{"formula": "ordered Mg₀.₅Cd₀.₂₅Zn₀.₂₅Te", "sg": "P4̄m2", "case": "+1% biaxial strain in the (110) plane", "xc": "PBEsol", "εs": 9.8}
{"formula": "ScInGa2N4", "sg": "P3m1", "case": "at 3 GPa", "xc": "r2SCAN", "remark": "without LO-TO splitting", "highest-frequency Γ mode without LO–TO splitting [1/cm]": 709}
{"formula": "ordered Hg₀.₅Zn₀.₅S₀.₅Te₀.₅", "sg": "R3m", "xc": "MACE-MPA-0 (machine-learned potential)", "remark": "without LO-TO splitting", "highest-frequency Γ mode without LO–TO splitting [1/cm]": 268}
{"formula": "ordered In₀.₄Al₀.₆As₀.₆P₀.₄", "sg": "R3m", "case": "+1% biaxial strain in the (0001) plane, other dimensions held", "xc": "RS-DDH", "computed Eg [eV]": 1.93}
{"formula": "L12 Ag₃In", "case": "-0.5% uniaxial strain along [111]", "xc": "HISS", "remark": "doubtful: the k-mesh, or the interpolation on it, may be too coarse", "average volume per atom [Å3/atom]": 18.5, "measured": "unstrained Ag3In (Pm-3m): volume 17.79 Å³/atom (diffraction)"}
{"formula": "NiGeO₃", "sg": "R3̄", "xc": "r2SCAN+SOC", "largest atomic spin magnetic moment [μB]": 1.674, "maximum absolute local orbital moment [μB]": 0.082}
{"formula": "Mg2CdZnSeS3", "sg": "Cm", "xc": "HSE06", "computed Eg [eV]": 3.19}
{"formula": "W₄Rh", "sg": "I4/mmm", "xc": "PBEsol", "ρλ perpendicular to the c-axis [10⁻¹⁶ Ω m²]": 6.512, "bulk resistivity × MFP, c direction [10⁻¹⁶ Ω m²]": 9.880, "ν (Hill average)": 0.380, "isotropic aggregate VP [km/s]": 4.756, "aggregate shear-wave velocity VS [km/s]": 2.090, "Debye temperature from elastic wave velocities [K]": 282.4}
{"formula": "C₂BrNO", "sg": "P1̄", "case": "at 4.5 GPa", "xc": "r2SCAN+D3(BJ)", "average volume per atom [Å3/atom]": 14.6}
{"formula": "Ca₄Pt", "sg": "Pm3̄m", "xc": "MACE-MPA-0 (machine-learned potential)", "average volume per atom [Å3/atom]": 36.9}
{"formula": "Ru₃Al₅", "sg": "P4mm", "xc": "HISS", "computed Eg [eV]": 0.00}
{"formula": "ordered ZnSe₀.₅Te₀.₅", "sg": "P3m1", "xc": "LDA", "hole effective mass (harmonic mean over directions) [m0]": 0.230}
{"formula": "Nb₆AlIn₂C₃", "sg": "Cm", "xc": "BEEF-vdW", "ΔHf [eV/atom]": -0.47}
{"formula": "ordered Mg₀.₂₅Hg₀.₅Zn₀.₂₅Se", "sg": "R3m", "xc": "HISS+SOC", "average volume per atom [Å3/atom]": 26.4}
{"formula": "NiSnGe", "sg": "F4̄3m", "xc": "optPBE-vdW", "remark": "doubtful", "mean density of states in a window of roughly ±0.4 eV centred on EF [states/eV per atom]": 0.423}
{"formula": "C₄N₆", "sg": "Cmce", "case": "at 2 GPa", "xc": "rVV10", "remark": "without LO-TO splitting", "highest-frequency Γ mode without LO–TO splitting [1/cm]": 2273}
{"formula": "Ti₄GaC₂As", "sg": "P6̄m2", "xc": "optB88-vdW", "average volume per atom [Å3/atom]": 13.6}
{"formula": "SrTi₂N₃", "sg": "Immm", "xc": "TM", "mean density of states in a window of roughly ±0.2 eV centred on EF [states/eV per atom]": 0.349}
{"formula": "Zn2PBr", "sg": "I-42d", "xc": "r2SCAN", "min. optical phonon freq. at Γ (imag. as negative) [1/cm]": 43.17, "average high-frequency dielectric constant": 5.821, "direction-averaged n(0)": 2.413}
{"formula": "LaY₃Sb₂Se₂", "sg": "Pm", "xc": "PBEsol", "min. optical phonon freq. at Γ (imag. as negative) [1/cm]": 64.36}
{"formula": "ordered Sn₀.₅Ge₀.₅O₂", "sg": "Cmmm", "xc": "HSE06", "ΔHf [eV/atom]": -1.64}
{"formula": "TaPt", "sg": "P4/nmm", "xc": "LDA", "ΔHf [eV/atom]": -0.61}
{"formula": "Mg₂BeHgTe₄", "sg": "P4̄2m", "xc": "r2SCAN", "εs": 10.8}
{"formula": "SrAs2SeS3", "sg": "P1", "xc": "PET-OMAD-S (machine-learned potential)", "ΔHf [eV/atom]": -0.67}